First-principles data

Crystal; Space group; lab value; Method; Remark; Formation energy [eV atom⁻¹]
Zr3Pd5; P4/mmm, tetragonal; -; DFT (r2SCAN); -; -0.78
CrCo2Ir2ZnGa2; P4mm, tetragonal; -; DFT (PBEsol); -; -0.22
Al5NAs2Bi2; R3m; -; DFT (r2SCAN); -; -0.15
BaYLiS3; P2_1/m, monoclinic; -; LAK; doubtful: it includes the strain energy of another functional's geometry; -2.26
Mg4Pd3Au; R-3m, rhombohedral; -; DFT (PBEsol); -; -0.67
CoMnNi4; Pm, monoclinic; -; DFT (PBEsol); -; 0.02
GdIG (Gd3Fe5O12); -; -; DFT (PBEsol); doubtful: the run may have ended in a false, metastable or unconverged electronic or spin state; -2.13
VAg5Zn4; P4/mmm, tetragonal; -; PET-OMat-S (machine-learned potential); -; 0.05
Nb7W5; Cmmm; -; PET-OMat-S (machine-learned potential); -; -0.02
NbRu5CoAl5; I-4m2, tetragonal; -; r²SCAN+rVV10; -; -0.69
V3HgN2; P6_3/mmc, hexagonal; -; hybrid DFT (HSE06); doubtful: it includes the strain energy of another functional's geometry; -0.74
Cd8SeTe7; Pmm2, orthorhombic; -; r²SCAN+D4+SOC; -; -0.55
Sr2IrZn; P2_1/m, monoclinic; -; PET-OMat-S (machine-learned potential); -; -0.30
IrCo3Ni; Imm2; -; MACE-MPA-0 (machine-learned potential); -; 0.05
IrGe; P2_1/c, monoclinic; IrGe (Pnma): formation enthalpy = -66.21 kJ/mol (direct synthesis calorimetry); PET-OMat-S (machine-learned potential); -; -0.20
CaLa3Se4; Cmmm, orthorhombic; -; hybrid DFT (HSE06); -; -2.17
RuBi4Br2; I4/m; -; PET-MAD-S 1.6 (machine-learned potential); doubtful: it includes the strain energy of another functional's geometry; -0.39
TaW2; P63/mmc; -; hybrid DFT (HSE06); -; 0.08
KTlZn2P2; P-3m1, trigonal; -; DFT (r2SCAN); -; -0.36
Ga4AsBi3; R3m, rhombohedral; -; DFT (r2SCAN); -; -0.08
LaPt2Ga2; P4/nmm; -; DFT (r2SCAN); -; -1.09
Co4InSn2Sb; I4/mmm, tetragonal; -; DFT-LDA; -; 0.31
BaAgAl3; I4mm, tetragonal; -; DFT (r2SCAN); -; -0.27
Ti3TaC3; Cmcm, orthorhombic; -; MACE-MPA-0 (machine-learned potential); -; -0.79